{"compound": "tetragonal Na2PtH4", "space_group": "No. 139", "system": "-1% biaxial strain in the (001) plane", "method": "DFT (PBEsol)", "Hill-averaged shear modulus GH [GPa]": 13.64, "E_Hill [GPa]": 34.98, "elastic modulus C11 [GPa]": 54.09, "elastic modulus C12 [GPa]": 11.86, "elastic modulus C13 [GPa]": 14.60}
{"compound": "cubic BeHg3Te4", "space_group": "No. 215", "method": "DFT (PBEsol)", "theoretical electronic band gap [eV]": 0.16}
{"compound": "CaF2-type CoSi2", "system": "at 8 GPa", "method": "DFT (PBEsol)", "cell volume per atom [Å³ per atom]": 12.0, "expt.": "CoSi2 (Fm-3m) at ambient pressure: volume 12.87 Å³/atom (diffraction)"}
{"compound": "marcasite-type FeSe2", "space_group": "No. 58", "system": "+1.2% biaxial strain in the (100) plane", "method": "PET-MAD-S 1.6 (machine-learned potential)", "elastic strain energy [meV per atom]": 3.827, "mean in-plane normal stress in the tension-positive convention [GPa]": 2.940}
{"compound": "cubic KTaO3", "system": "at 10 GPa", "method": "DFT (LDA)", "cell volume per atom [Å³ per atom]": 11.8, "expt.": "KTaO3 (Pm-3m) at ambient pressure: volume 12.69 Å³/atom (298 K, diffraction)"}
{"compound": "cubic MgO", "space_group": "No. 225", "method": "DFT (LDA)", "elastic modulus C44 [GPa]": 152.3, "VRH Poisson's ratio": 0.187, "speed of sound (longitudinal, polycrystalline) [km/s]": 9.769, "polycrystalline transverse sound velocity [km/s]": 6.059, "Debye temperature from elastic constants [K]": 955.3, "expt.": "C44 155 GPa (cubic, single crystal, 298 K), Poisson's ratio 0.182 (rock salt, 298 K, Hill average from single-crystal constants, ultrasonic pulse), longitudinal speed of sound 9.67 km/s (rock salt, 300 K, Hill average of single-crystal constants, ultrasonic pulse), transverse speed of sound 6.05 km/s (periclase, 298 K, isotropic aggregate (VRH)), Debye temperature 936 K (298 K, from elastic constants)"}
{"compound": "zinc-blende ZnO", "system": "-2% biaxial strain in the (001) plane", "method": "WC", "cell volume per atom [Å³ per atom]": 11.6, "expt.": "unstrained ZnO (P63mc): volume 11.90 Å³/atom (293 K, diffraction)"}
{"compound": "trigonal ZnSiN2", "space_group": "No. 156", "system": "at 4.5 GPa", "method": "DFT (PBEsol)", "remark": "without LO-TO splitting", "maximum zone-center phonon frequency (no LO-TO splitting) [1/cm]": 1020}